Calculated properties

## K3BaBi4MnFe7O20 (Pmm2)
r2SCAN results
net magnetic moment μ: 0.00 μB/atom

## orthorhombic vanadium diantimonide (Pnnm), ISPIN = 1
r2SCAN results
mean atomic volume: 22.4 Å³ per atom
experiment: VSb2 (I4/mcm): volume 20.18 Å³/atom (293 K, diffraction)